DD-r2SCANH with spin-orbit coupling predicts that Ba2HfO4 (I4/mmm) has a calculated energy band gap of 5.8 eV. DD-RSH-CAM with spin-orbit coupling predicts that half-Heusler LiZnAs has a calculated energy band gap of 1.6 eV. In the lab, it shows a band gap of 1.51 eV (300 K, optical absorption edge). HSE gives matlockite PbClF a calculated energy band gap of 4.5 eV. As measured, it has a band gap of 5.2 eV (single crystal, reflection spectroscopy). G0W0 with spin-orbit coupling predicts that Ga₄SnSb₂Se (I4̄2m, #121) has a calculated energy band gap of 0.5 eV. DD-RSH-CAM with spin-orbit coupling predicts that SrCu2O2 (I41/amd) has a calculated energy band gap of 4.1 eV. When it is measured, the band gap is 3.2 eV (p-type). DD-RSH-CAM with spin-orbit coupling predicts that Cu2MgGeSe4 (I-42m) has a calculated energy band gap of 1.6 eV. HSE gives KTiNbO₅ (Pnma, #62) a calculated energy band gap of 4.5 eV. As measured, it has a band gap of 3.6 eV (powder). r2SCAN+rVV10 predicts that SrSe₃ (Pc, #7) has a calculated energy band gap of 0.7 eV.